Crystal	Space group	Functional	Result	expt.
monoclinic NH<sub>4</sub>ScAs<sub>2</sub>O<sub>7</sub>	P2<sub>1</sub>/c	DFT-r2SCAN	average volume per atom 11.9 A^3/atom	volume 11.69 Å³/atom (293 K, diffraction)
monoclinic Cr<sub>2</sub>AlAg<sub>2</sub>S<sub>6</sub>	C2/m	DFT-r2SCAN	compression modulus 64 GPa	-
orthorhombic Rh<sub>6</sub>Mg<sub>5</sub>Sb	Immm	DFT-r2SCAN	rigidity modulus 80.8 GPa; E 203 GPa; negative ratio of transverse to axial strain 0.26; mass density 7.95 g/cm3; bulk modulus (K) 140 GPa; universal anisotropic index 0.10	-
tetragonal Zr<sub>2</sub>GeSiSe<sub>2</sub>	P-4m2	DFT-r2SCAN	formation energy -1.19 eV per atom	-